Computed values

| compound | symmetry | case | method | remark | result | observed |
|---|---|---|---|---|---|---|
| Al4Te2SeS | P3m1 | under biaxial strain of +1.6% in the (0001) plane | PBE+D3(BJ) | - | strain normal to the (0001) plane -1.176 % | - |
| MgZnO2 | P-4m2 | +1.5% biaxial strain in the (001) plane | r²SCAN | - | energy relative to the unstrained cell 1.610 meV/atom; mean in-plane stress, positive in tension 1.415 GPa | - |
| BaAg2ZrTe4 | Cmm2 | uniaxial strain ∥ [010]: +1% | AM05 | - | calculated band gap 1.33 eV | - |
| rock salt ScN | - | (001) in-plane biaxial strain of -3%, no out-of-plane cell relaxation | PBEsol | - | density of states within about 0.2 eV of the Fermi level 0.037 states/eV per atom; energy relative to the unstrained cell 38.17 meV/atom; mean in-plane stress, positive in tension -19.48 GPa | - |
| LiCu2SbI6 | P4/m | - | PBE | doubtful: the gap is so narrow that the bands may be inverted | hole mass (harmonic mean over directions) 0.042 m_e | - |
| FeB4 | Pnnm | at 7.5 GPa | r²SCAN | - | density of states within about 0.2 eV of the Fermi level 0.299 states/eV per atom | - |
| CsN3 | P4/mmm | - | LDA | - | elastic constant C44 -0.34 GPa | - |
| GaSe | - | 2D sheet, biaxial in-plane strain ε = +2.4% | MACE-MPA-0+D3(BJ) (machine-learned potential) | - | energy relative to the unstrained cell 9.947 meV/atom; mean in-plane stress, positive in tension 2.042 N/m | - |
| FeCo2NiB4 | Pm | uniaxial strain ∥ [010]: +1% | PBEsol | - | longest distance from Co to its first shell of neighbours 2.150 Å; mean transverse strain -0.333 % | - |
| HfSnSe4 | - | sheet, +2% uniaxial strain along a shortest lattice vector | LDA | - | calculated band gap 0.00 eV | - |
| Sb2Se | I41/amd | - | PBEsol | - | density 6.385 g/cm³; mean distance to the nearest neighbour 2.847 Å; lattice constant a 7.778 Å; lattice constant c 5.546 Å; mean distance from the Sb site to its 6 nearest neighbours 3.002 Å | - |
| SiGe | P3m1 | at 3 GPa | PBE | without LO-TO splitting | top optical phonon 492 cm-1 | Si0.5Ge0.5 (diamond-type random alloy, Fd-3m): highest zone-centre phonon = 490 cm⁻¹ (film, 300 K, Raman scattering) |
| RuIr2NbO8 | Cmm2 | uniaxial strain ∥ [001]: +1.6% | PBE | - | lattice constant a 6.469 Å; lattice constant b 6.578 Å; lattice constant c 6.326 Å; density 8.715 g/cm³; mean distance to the nearest neighbour 1.996 Å; shortest distance from Ru to its first shell of neighbours 1.987 Å | - |
| SrCeO3 | P3m1 | -2% biaxial strain in the (0001) plane | r²SCAN | - | energy relative to the unstrained cell 9.799 meV/atom; mean in-plane stress, positive in tension -5.264 GPa | - |
| GaPO4 | Pmc21 | - | PBE | - | volume 9.7 Å³/atom | GaPO4 (P3121): volume = 12.60 Å³/atom (173 K, diffraction) |
| Rb5AgTe3 | P-62m | - | HSE06@PBE | - | calculated band gap 1.74 eV | - |
| IrNiGeSi | Pmc21 | uniaxial strain ∥ [001]: +2.4% | PBEsol | - | calculated band gap 0.00 eV | - |
| sinoite (Si2N2O) | - | under biaxial strain of -3% in the (010) plane | HSE06 | - | calculated smallest direct gap 7.107 eV | - |
| NaInSe2 | R-3m | - | PBE | - | calculated band gap 0.97 eV | - |
| InAlB2Sb4 | Cm | -1% biaxial strain in the (001) plane | PBEsol | - | longest distance from Sb to its first shell of neighbours 2.692 Å; strain normal to the (001) plane 0.895 % | - |
| Ga3NAs2 | I-4m2 | - | B3LYP | - | calculated band gap 0.00 eV | - |
| Sn2SeTe3 | P3m1 | - | rev-vdW-DF2 | doubtful: it includes the strain energy of another functional's geometry | energy of formation -0.05 eV/atom | - |
| BaMnGe | P4/nmm | under biaxial strain of -1.6% in the (001) plane | PBE | - | volume 29.4 Å³/atom | unstrained BaMnGe (P4/nmm): volume = 26.73 Å³/atom (diffraction) |
| cubic BaTiO3 | - | uniaxial strain ∥ [111]: -3.6% | GLLB-SC | - | calculated band gap 3.46 eV | unstrained BaTiO3 (Pm-3m): band gap = 3.41 eV (thermal gap from high-temperature equilibrium conductivity (above 600 C), conductivity minimum vs PO2) |
| Ge2Sb2Te5 | Cm | - | PET-OMat-S (machine-learned potential) | - | energy of formation -0.08 eV/atom | Ge2Sb2Te5 (layered tetradymite-like, P-3m1): formation enthalpy = -96.16 kJ/mol (298 K, silver-saturated, extrapolated from 455-505 K, EMF of galvanic cells) |
| ZrTi3O8 | C222 | uniaxial strain ∥ [010]: +1.5% | GFN1-xTB (tight binding) | doubtful | mean electron mass 1.27 m_e | - |
| CoCu | P63/mmc | uniaxial [1-100] strain of +1.6%, laterally clamped | PBEsol | - | mean distance to the nearest neighbour 2.455 Å; shortest distance from Co to its first shell of neighbours 2.455 Å; longest distance from Co to its first shell of neighbours 2.527 Å | - |
| ZrSiC2 | P63mc | uniaxial strain ∥ [0001]: -0.75% | r²SCAN | - | static permittivity 17.5 | - |
| YLaAl2O6 | R3 | - | PBEsol | - | volume 11.7 Å³/atom | - |
| Mo3WS8 | Imm2 | uniaxial strain ∥ [001]: +0.75% | MACE-MPA-0+D3(BJ) (machine-learned potential) | - | volume 17.9 Å³/atom | - |
| GaAl2P2As | P3m1 | - | GW (G0W0 from PBE) | - | calculated smallest direct gap 2.204 eV | - |
| Ru2Ge3 | P-4c2 | under biaxial strain of +1.5% in the (001) plane | PW91 | doubtful: the gap is so narrow that the bands may be inverted | hole mass (harmonic mean over directions) 0.310 m_e | - |